| Crystal | Space group | Functional | Result | experimental value |
|---|---|---|---|---|
| Hg<sub>2</sub>O | C2/c | r²SCAN | averaged effective mass of the heavier carrier type (electron or hole) 0.54 m₀ | - |
| Ir3AgZn2Al2 | P4/mmm | r²SCAN | average volume per atom 14.0 Å³ per atom | - |
| LiHgB<sub>3</sub>O<sub>6</sub> | C2/m | HSE06 | ε<sub>s</sub> 4.1 | - |
| CsH | P63/mmc | r2SCAN+rVV10 | average volume per atom 30.1 Å³ per atom | CsH (Fm-3m): volume 32.40 Å³/atom (diffraction) |